Computed values

Q: What does MACE-MPA-0 (machine-learned potential) give for Ti₃Co₂NiSi₃ [Amm2]?
A: The V/N is 13.0 Å3/atom.

Q: What does PET-OMat-S (machine-learned potential) give for TaWMo [Fmm2]?
A: The V/N is 16.6 Å3/atom.

Task: estimate the Stillinger-Weber (force field) result for CdZn4Se5 [I-4m2].
Answer: V/N 23.7 Å3/atom

In the lab, Ba2ZrO4 (I4/mmm) shows a volume of 17.16 Å³/atom (diffraction).
Task: estimate the DFT (r2SCAN) result for Ruddlesden-Popper Ba₂ZrO₄.
Answer: V/N 16.9 Å3/atom

Q: What does DFT (PBEsol) give for NaCdSb [Pnma]?
A: The V/N is 26.3 Å3/atom.

Q: What does DFT (PBEsol) give for Ti₃Nb₂Ru₅ [P2/m]?
A: The V/N is 14.6 Å3/atom.

Q: What does DFT (PBE) give for ScInN₂ [C2/m]?
A: The V/N is 12.3 Å3/atom.

When NbSiAs (P4/nmm) is measured, the volume is 16.04 Å³/atom (diffraction).
Q: What does PET-MAD-S 1.6 (machine-learned potential) give for NbSiAs [P4/nmm]?
A: The V/N is 16.2 Å3/atom.

Task: estimate the Stillinger-Weber (force field) result for Cd₃HgTe₄ [P-43m].
Answer: V/N 33.9 Å3/atom

Q: What does SevenNet-0 (machine-learned potential) give for TiWTe₈ [P422]?
A: The V/N is 29.8 Å3/atom.

Q: What does MACE-MPA-0+D3(BJ) (machine-learned potential) give for barium selenite (BaSeO₃) [P2₁/m]?
A: The V/N is 17.8 Å3/atom.

Task: estimate the MACE-MPA-0+D3(BJ) (machine-learned potential) result for BiSbSeTe2 [P21/m].
Answer: V/N 31.1 Å3/atom

Task: estimate the DFT (r2SCAN) result for zincblende SiGe.
Answer: V/N 21.3 Å3/atom

Task: estimate the DFT (LDA) result for Si4GeC3 [P-43m].
Answer: V/N 12.3 Å3/atom

Task: estimate the PET-OMat-S (machine-learned potential) result for Mg₄PdZn [C2/m].
Answer: V/N 18.6 Å3/atom

Task: estimate the GFN1-xTB (tight binding) result for InGa₂Al₃As₂P₄ [Cm].
Answer: V/N 22.5 Å3/atom

Experiment gives InVO4 (Cmcm) a volume of 13.53 Å³/atom (diffraction).
Q: What does PET-MAD-S 1.6 (machine-learned potential) give for orthorhombic indium vanadate?
A: The V/N is 13.6 Å3/atom.

Task: estimate the DFT (PBEsol) result for GeC₇ [P-43m].
Answer: V/N 7.1 Å3/atom

Task: estimate the PET-OMAD-S (machine-learned potential) result for Mg₄Cd₄S₄TeSe₃ [Imm2].
Answer: V/N 26.0 Å3/atom

In experiments on CaSnO3 (R-3), the volume is 13.29 Å³/atom (diffraction).
Q: What does DFT (PBEsol) give for ilmenite-type calcium tin oxide?
A: The V/N is 13.4 Å3/atom.

Q: What does MACE-MPA-0 (machine-learned potential) give for Ti₂NbAl₃ [P-3m1]?
A: The V/N is 16.5 Å3/atom.

Task: estimate the DFT (r2SCAN) result for Ti₄VN₅ [Immm].
Answer: V/N 9.4 Å3/atom

Task: estimate the MACE-MPA-0+D3(BJ) (machine-learned potential) result for zirconium titanate (ZrTiO₄) [C2/m].
Answer: V/N 13.1 Å3/atom

Task: estimate the DFT (PBEsol) result for Fe₂CoNi [Pmmm].
Answer: V/N 10.8 Å3/atom